DFT results

With PBE+D3(BJ), we obtain for Au1 Bi1 Cl1 Sb1 (No. 160) (at 1 GPa) (remark: doubtful) an electron effective mass of 0.26 mₑ.

With PBEsol+D3(BJ), we obtain for wurtzite ZnS (-3.6% uniaxial strain along [11-20], other dimensions held) an electron effective mass of 0.18 mₑ. Experiment gives unstrained ZnS (P63mc) an electron mass of 0.28 m_e (experimental value quoted from Madelung's 1992 compilation).